Calculated properties

## BNbO₄ (F-43m)
DFT (PBEsol) results
calculated bandgap: 4.48 eV

## WAl₂O₆ (P-31m), -2.4% equibiaxial strain in (0001)
DFT (PBEsol) results
min. optical phonon freq. at Γ (imag. as negative): 264.9 1/cm
average ε_∞: 5.288
polarization-averaged long-wavelength refractive index: 2.300
optical anisotropy Δn (n_e − n_o): 0.236

## CdCa₂I₆ (P-31m)
r²SCAN+D3(BJ) results
directionally averaged hole effective mass (harmonic mean): 0.750 m_e

## MoMgN₂ (P6₃/mmc)
SevenNet-0 (machine-learned potential) results
remark: without LO-TO splitting
highest optical phonon frequency at Γ: 803 1/cm

## hafnium triselenide (P2₁/m)
r²SCAN+D3(BJ) results
min. optical phonon freq. at Γ (imag. as negative): 49.40 1/cm

## AsSb₃STe₅ (R3m)
optB88-vdW results
remark: doubtful: the gap is so narrow that the bands may be inverted
directionally averaged hole effective mass (harmonic mean): 0.130 m_e

## Sc₂Sr₃O₇ (I4/mmm)
optB86b-vdW results
D(E) averaged from about 0.4 eV below to about 0.4 eV above E_F: 0.911 states/eV per atom

## GaAl₃YSr (R3m)
hybrid DFT (HSE06) results
ΔE_f: -0.42 eV per atom

## Hf2MoAg (P4/mmm)
DFT (r2SCAN) results
resistivity ρ at 300 K: 21.6 μΩ cm

## InNi₂AgSb (P3m1)
DFT (PBEsol) results
V/N: 16.7 Å³ per atom

## CuZnBaSi (R3m)
PET-MAD-S 1.6 (machine-learned potential) results
remark: without LO-TO splitting
highest optical phonon frequency at Γ: 300 1/cm

## rhombohedral tungsten disulfide, -2.4% axial strain along [1-100] at fixed cross-section
optB88-vdW results
remark: without LO-TO splitting
highest optical phonon frequency at Γ: 431 1/cm
measured: unstrained WS2 (P63/mmc): highest zone-centre phonon = 438.3 cm⁻¹ (powder, 300 K, infrared reflectance)

## Co4Rh (I4/m), -1% biaxial strain in the (001) plane
hybrid DFT (HSE06) results
D(E) averaged from about 0.2 eV below to about 0.2 eV above E_F: 0.431 states/eV per atom
spin polarization around the Fermi energy: -48.61 %
largest on-site spin moment: 2.107 Bohr magnetons
strain energy per atom: 0.929 meV atom⁻¹
half-trace of the in-plane stress tensor (compression negative): -0.764 GPa

## ordered Mg₀.₂₅Cd₀.₇₅Se₀.₂₅S₀.₇₅ (R3m)
WC results
m_e*: 0.14 m_e

## Sc3IrGa2Al3 (P-62m)
SCAN results
V/N: 17.4 Å³ per atom

## germanium monoxide (P2₁3)
hybrid DFT (HSE06) results
calculated bandgap: 3.58 eV

## Bi₂Au₃KRb₂ (R-3m), pressure: 3 GPa
MACE-MPA-0 (machine-learned potential) results
min. optical phonon freq. at Γ (imag. as negative): 25.43 1/cm

## Pd₄Se (P-42₁c), +3.6% strain applied along the [001] axis
PET-OMAD-S (machine-learned potential) results
min. optical phonon freq. at Γ (imag. as negative): 64.15 1/cm

## ordered Mg₀.₅Cd₀.₅Se₀.₇₅Te₀.₂₅ (Pm)
DFT (PBEsol) results
min. optical phonon freq. at Γ (imag. as negative): 29.83 1/cm

## CdPbAg₂Cl₆ (R3)
hybrid DFT (HSE06) results
ΔE_f: -0.97 eV per atom

## beta-cristobalite SiO2 (I-42d), +4.5% biaxial strain in the (100) plane, other dimensions held
DFT (PBEsol) results
strain energy per atom: 19.25 meV atom⁻¹
half-trace of the in-plane stress tensor (compression negative): 4.625 GPa

## full-Heusler Co₂MnGe
MS2 results
net magnetization: 1.25 μB per atom
measured: saturation moment per atom = 1.27 μB (low temperature compared to Tc, SQUID magnetometry)

## SnS2 (R-3m)
r²SCAN+rVV10 results
min. optical phonon freq. at Γ (imag. as negative): 200.8 1/cm

## Ba2AgAs (Fm-3m)
DFT (r2SCAN) results
V/N: 32.4 Å³ per atom

## RaS2 (C2/c)
HISS results
remark: doubtful
directionally averaged hole effective mass (harmonic mean): 1.556 m_e

## AgTi₃ (P4/mmm)
rMS-RPBEl results
calculated bandgap: 0.00 eV

## InCd₂N (R-3m)
DFT (PBEsol) results
resistivity ρ at 300 K: 40.0 μΩ cm

## Ti₂CaO₅ (C2)
DFT (r2SCAN) results
V/N: 11.9 Å³ per atom

## SrTa2O6 (P4/mmm)
DFT (PBEsol) results
remark: without LO-TO splitting
highest optical phonon frequency at Γ: 895 1/cm

## IrMoGeSi (Cmmm)
DFT (PBEsol) results
remark: without LO-TO splitting
highest optical phonon frequency at Γ: 365 1/cm

## titanium diselenide (R3m)
rVV10 results
remark: without LO-TO splitting
highest optical phonon frequency at Γ: 280 1/cm

## Zn₃Pb₃Te₄Se₂ (P1)
optB88-vdW results
calculated bandgap: 0.56 eV